Calculated properties

Q: What does the study of adsorption in HSE06 (starting from r²SCAN's structures) give for the (211) surface plane of cubic BaSnO3 (Pm-3m)?
A: The hydrogen adsorption energy calculated with the HSE06 hybrid functional is -0.68 eV.

Q: What does HSE06 hybrid DFT give for BiO2 (C2/c)?
A: The calculated lowest direct bandgap is 2.40 eV and the calculated E_g^SOC is 2.33 eV.
When BiO2 (C2/c) is measured, the optical gap is 2.0 eV (monoclinic, powder, UV-Vis diffuse reflectance) and the optical gap is 2.0 eV (at an unstated temperature).

Task: estimate the r²SCAN+rVV10 result for Nb2PdTe6 (P-31m) (without spin polarization).
Answer: density 7.11 g/cm³, cohesive energy per atom 4.01 eV per atom and electronic density of states at the Fermi level N(E_F) 0.777 per eV per atom

Q: What does r2SCAN meta-GGA give for Sr3GaN3 (P63/m) (gap: HSE06, wavelength: 589, thickness: 500)?
A: The calculated Kane energy at the minimum direct band gap is 0.00 eV.

Task: estimate the r2SCAN meta-GGA result for the (210) surface of Nb (Pm-3n).
Answer: E_surf 2.14 J/m²
When Nb (Im-3m) is measured, the mean surface energy is 2.1 J/m² (high temperature, printed temperature unit doubtful).

Task: estimate the optB86b-vdW result for Ga8P8PoSe31 (P1).
Answer: E_f -0.22 eV per atom

Q: What does DFT (PBEsol) give for NaRe2O6 (Fm-3m)?
A: The average volume per atom is 12.1 Å³ per atom.

Q: What does r2SCAN meta-GGA give for Bi2Si2O7 (C2/m) (remark: without LO-TO splitting)?
A: The maximum zone-center phonon frequency (no LO-TO splitting) is 1050 1/cm.

Q: What does r2SCAN meta-GGA give for Sc3Cu4Ge4 (Immm)?
A: The bulk elastic modulus is 118 GPa.

Q: What does r2SCAN meta-GGA give for CaNi3Ga2 (P6/mmm)?
A: The density is 6.66 g/cm³, the formation energy ΔE_cp relative to the most competing phases is -34 meV per atom, the cohesive energy per atom is 4.07 eV per atom and the electronic density of states at the Fermi level N(E_F) is 0.28 per eV per atom.

Q: What does r²SCAN+rVV10 give for Sr2CuO3 (Immm)?
A: The density is 5.55 g/cm³, the formation energy ΔE_cp relative to the most competing phases is -35 meV per atom and the cohesive energy per atom is 5.14 eV per atom.

Q: What does r²SCAN+rVV10 give for a neutral oxygen-site vacancy (VO) in Y2MoTe3O12 (Pnma) (oxygen-rich environment)?
A: The formation energy E_f is 3.14 eV.

Q: What does HSE06 hybrid DFT give for BiCdSe2Br (Pnma)?
A: The calculated band gap is 2.20 eV.

Task: estimate the r2SCAN meta-GGA result for 2H-CuGaO2 (P63/mmc).
Answer: E_f -1.51 eV per atom

Q: What does r2SCAN meta-GGA give for MoP (P-6m2)?
A: The magnetic moment per atom is 0.00 Bohr magnetons per atom.

Q: What does r2SCAN meta-GGA give for cubic BaSi2?
A: The E_f is -0.43 eV per atom.
Measurements on BaSi2 (Pnma) find a formation enthalpy of -36.6 kcal/mol (298 K).